{"formula": "germanium ditelluride", "sg": "P4_12_12", "xc": "r2SCAN-L", "mean atomic volume [Å³/atom]": 35}
{"formula": "LaNi2P2", "sg": "I4/mmm", "case": "(001) plane strained biaxially by -1%", "experimental value": "unstrained LaNi2P2 (I4/mmm): volume 15.47 Å³/atom (diffraction)", "xc": "DFT-LDA", "mean atomic volume [Å³/atom]": 15}